Calculated properties

Task: estimate the r²SCAN+U result for Sc3CrO6 in R-3 (remark: the magnetic order is undecided).
Answer: largest atomic moment 2.46 μB, magnetisation 0.31 T and lead of parallel spins over the best other order 0.0 meV per magnetic atom

Task: estimate the r²SCAN+U result for Fe3Si2O8 in P21/c.
Answer: largest atomic moment 3.98 μB, magnetisation 0.00 T and lead of parallel spins over the best other order -69 meV per magnetic atom

Task: estimate the r2SCAN result for NaBa3N in P63/mmc (remark: the magnetic order is undecided).
Answer: largest atomic moment 0.05 μB, magnetisation 0.02 T and size of the spin polarisation at Fermi level 15 %

In the lab, Nd5Co21B4 (P6/mmm) shows a saturation moment per atom of 1.037 μB (saturation magnetization).
Task: estimate the r2SCAN result for Nd5Co21B4 in P6/mmm (remark: 4f moments left out; the magnetic order is undecided).
Answer: largest atomic moment 1.92 μB, magnetisation 0.76 T and size of the spin polarisation at Fermi level 59 %

Q: What does r2SCAN give for BaLaNb2O6 in Cmmm (remark: the magnetic order is undecided)?
A: The largest atomic moment is 0.26 μB, the magnetisation is 0.00 T, the size of the spin polarisation at Fermi level is 0.00 % and the lead of parallel spins over the best other order is -2 meV per magnetic atom.

Task: estimate the r2SCAN result for Sc4CoAl in F-43m (remark: the magnetic order is undecided).
Answer: largest atomic moment 0.38 μB, magnetisation 0.03 T, size of the spin polarisation at Fermi level 20 % and lead of parallel spins over the best other order -1 meV per magnetic atom

Q: What does r2SCAN give for YCo3Ni2 in P6/mmm?
A: The largest atomic moment is 1.87 μB, the magnetisation is 0.82 T, the size of the spin polarisation at Fermi level is 68 % and the lead of parallel spins over the best other order is 26 meV per magnetic atom.

Task: estimate the r2SCAN result for NiVF6 in R-3.
Answer: largest atomic moment 1.71 μB, magnetisation 0.00 T and lead of parallel spins over the best other order -17 meV per magnetic atom

Q: What does r2SCAN give for Ti6Ga2N in P-3m1?
A: The largest atomic moment is 0.22 μB, the magnetisation is 0.00 T, the size of the spin polarisation at Fermi level is 0.00 % and the lead of parallel spins over the best other order is -4 meV per magnetic atom.

Task: estimate the r2SCAN result for CuMnGaS3 in Cm.
Answer: largest atomic moment 4.11 μB, magnetisation 0.00 T and lead of parallel spins over the best other order -65 meV per magnetic atom

Q: What does HSE06 give for NiVO4 in C2/m (remark: the magnetic order is undecided)?
A: The largest atomic moment is 0.90 μB, the magnetisation is 0.18 T and the lead of parallel spins over the best other order is -1 meV per magnetic atom.

Task: estimate the r2SCAN result for NiCoO3 in R-3.
Answer: largest atomic moment 1.16 μB, magnetisation 0.27 T, size of the spin polarisation at Fermi level 100 % and lead of parallel spins over the best other order 55 meV per magnetic atom

Task: estimate the r2SCAN result for FePd5 in Cmmm.
Answer: largest atomic moment 3.59 μB, magnetisation 0.70 T, size of the spin polarisation at Fermi level 66 % and lead of parallel spins over the best other order 72 meV per magnetic atom

Q: What does r²SCAN+U give for In2V2O7 in I41md?
A: The largest atomic moment is 0.79 μB, the magnetisation is 0.19 T and the lead of parallel spins over the best other order is 2 meV per magnetic atom.

In experiments on CuCrO2 (R-3m), the ordered moment is 2.8 μB (for Cr, give or take 0.2, the largest moment of an elliptical helix, at 5 K, by neutron diffraction, on a single crystal).
Task: estimate the r²SCAN+U result for CuCrO2 in R-3m.
Answer: largest atomic moment 2.44 μB, magnetisation 0.00 T and lead of parallel spins over the best other order -7 meV per magnetic atom

Q: What does r2SCAN give for TiPtZn2 in Fm-3m?
A: The largest atomic moment is 0.60 μB, the magnetisation is 0.00 T, the size of the spin polarisation at Fermi level is 0.00 % and the lead of parallel spins over the best other order is -11 meV per magnetic atom.

Task: estimate the r2SCAN result for Co5GaB2 in Immm.
Answer: largest atomic moment 1.81 μB, magnetisation 0.89 T, size of the spin polarisation at Fermi level 35 % and lead of parallel spins over the best other order 11 meV per magnetic atom

Task: estimate the r²SCAN+U result for NaO3 in Imm2.
Answer: largest atomic moment 0.30 μB, magnetisation 0.00 T and lead of parallel spins over the best other order -6 meV per magnetic atom

Task: estimate the r2SCAN result for Zr4CuGa in P4/mcc (remark: the magnetic order is undecided).
Answer: largest atomic moment 0.10 μB, magnetisation 0.09 T, size of the spin polarisation at Fermi level 3 % and lead of parallel spins over the best other order 3 meV per magnetic atom

As measured, FeO(OH) (α (goethite), Pnma) has an ordered moment of 4 μB (for Fe). As measured, FeO(OH) (goethite, Pnma) has a saturation magnetisation of 0.0025 T (weak moment from uncompensated spins at vacancies).
Q: What does r²SCAN+U give for epsilon-FeO(OH) in Pmn21?
A: The largest atomic moment is 3.91 μB, the magnetisation is 0.00 T and the lead of parallel spins over the best other order is -192 meV per magnetic atom.

Task: estimate the r2SCAN result for G-phase V6Ni16Si7.
Answer: largest atomic moment 1.79 μB, magnetisation 0.12 T, size of the spin polarisation at Fermi level 4 % and lead of parallel spins over the best other order -30 meV per magnetic atom

Q: What does r2SCAN give for VNiSi in Pnma?
A: The largest atomic moment is 1.34 μB, the magnetisation is 0.00 T, the size of the spin polarisation at Fermi level is 0.00 % and the lead of parallel spins over the best other order is -42 meV per magnetic atom.

Task: estimate the r2SCAN result for barite-type BaMnO4 (remark: the magnetic order is undecided).
Answer: largest atomic moment 0.80 μB and lead of parallel spins over the best other order 1 meV per magnetic atom

Q: What does r²SCAN+U give for Fe3CrV4O16 in C2?
A: The largest atomic moment is 3.94 μB, the magnetisation is 0.00 T and the lead of parallel spins over the best other order is -14 meV per magnetic atom.